GGA-PBEsol predicts that Pt8Ge3Si in P-6m2 has a mean atomic volume of 15.2 Å³/atom.
GGA-PBEsol gives InScN2 in R-3m ((11-20)-plane biaxial strain: +1%) an E_strained − E_unstrained of 3.004 meV atom⁻¹ and a mean in-plane stress σ∥ (positive = tensile) of 4.005 GPa.
SevenNet-0 (machine-learned potential) predicts that rocksalt zinc oxide (remark: without LO-TO splitting) has a highest optical phonon frequency at Γ of 217 cm⁻¹. Experiment gives ZnO (P63mc) a highest zone-centre phonon of 551.7 cm⁻¹ (single crystal, 10 K, inelastic neutron scattering).
GGA-PBEsol predicts that a 2D sheet of Mo2TaS4TeSe has an electronic density of states near the Fermi level (within about 0.2 eV) of 0.373 states/eV per atom.
PBE+U gives FeMn2SO7 in Cm a net magnetization of 1.27 μB per atom.
GGA-PBEsol gives Ge2SeTe in R-3m a cell length a of 4.059 Å, a cell length c of 19.81 Å, a crystallographic density Dx of 6.201 g/cm³ and a mean nearest-neighbour distance of 2.836 Å.
GGA-PBEsol gives L10 PdMn in P4/mmm (remark: not the ground state) a crystallographic density Dx of 9.247 g/cm³, a mean nearest-neighbour distance of 2.673 Å, a cell length a of 2.926 Å, a cell length c of 3.384 Å and an average Mn-site bond length (12 nearest neighbors) of 2.757 Å. In the lab, it shows a = 2.877, c = 3.585 Å (diffraction).
MACE-MPA-0+D3(BJ) (machine-learned potential) predicts that ZrZnY2O6 in P21/c has a formation energy per atom of -3.25 eV/atom.
r²SCAN predicts that γ-titanium monohydride in P42/mmc ((001)-plane biaxial strain: -1.2%) has a strain component in the direction normal to (001) of 1.092 %.
revPBE gives Y2Sc5GaN8 in P4/mmm (-1% biaxial strain in the (001) plane) (remark: doubtful: the gap is so narrow that the bands may be crossed or inverted) a calculated electronic band gap of 0.14 eV.
PBE0@PBE predicts that Hg2ZnTe3 in C2 has a calculated Eg (direct) of 1.728 eV.
GGA-PBE gives NbCrPbCaO6 in F-43m a maximum spin magnetic moment on a single atom of 2.645 Bohr magnetons.
GGA-PBEsol predicts that As2FeAlO6 in R3m has a crystallographic density Dx of 4.514 g/cm³, a mean nearest-neighbour distance of 1.848 Å, a cell length a of 5.421 Å, a cell length c of 14.25 Å and an average As-site bond length (6 nearest neighbors) of 2.364 Å.
optB88-vdW predicts that L12 yttrium trialuminide in Pm-3m has a compression modulus of 72 GPa.
GGA-PBEsol predicts that GdBaSi4 in Immm ((010)-plane biaxial strain: +1%) has a longest Gd bond length in the first coordination shell of 3.128 Å and a strain component in the direction normal to (010) of -0.770 %.
GGA-PBEsol gives La2ScFeO6 in R-3 (at 20 GPa) (remark: doubtful) a mean atomic volume of 10.8 Å³/atom.
r²SCAN predicts that LaYAl2O6 in I-42m has a formation energy per atom of -3.60 eV/atom.
revTPSS gives CoCdO2 in P4/mmm (remark: not the ground state) an electronic density of states near the Fermi level (within about 0.2 eV) of 0.557 states/eV per atom, an avg. Fermi velocity vF of 1.495 10⁵ m/s, a spin polarization ratio near the Fermi energy of -95.21 % and a maximum spin magnetic moment on a single atom of 2.618 Bohr magnetons.
PET-MAD-S 1.6 (machine-learned potential) gives CdHg2Te3 in C2 ((001)-plane biaxial strain: -1.2%) a mean atomic volume of 32.7 Å³/atom.
MACE-MPA-0 (machine-learned potential) predicts that Li2ZnOSe in P4/mmm has a Voigt–Reuss–Hill shear modulus of 41.45 GPa, an aggregate Young's modulus Y (VRH) of 103.8 GPa, an elastic stiffness coefficient c11 of 111.8 GPa, an elastic stiffness coefficient c12 of 28.91 GPa, an elastic stiffness coefficient c13 of 55.70 GPa and an elastic stiffness coefficient c33 of 138.7 GPa.
GGA-PBE predicts that Li3SbTe4 in P-43m has a mean atomic volume of 39.8 Å³/atom.
rev-vdW-DF2 gives h-boron nitride in P63/mmc ([11-20] axis strained uniaxially by -3%) a calculated Eg (direct) of 3.576 eV. In the lab, BN (hexagonal layered, P63/mmc) shows a smallest direct gap of 6.36 eV (film, 300 K, photocurrent excitation spectroscopy).
GGA-PBE gives Zr3Sc5Si8 in C2 an average Sc-site bond length (7 nearest neighbors) of 2.813 Å.
GGA-PBEsol gives Fe2Zr2AsI in R3m (remark: doubtful) a directionally averaged hole effective mass (harmonic mean) of 1.228 m0.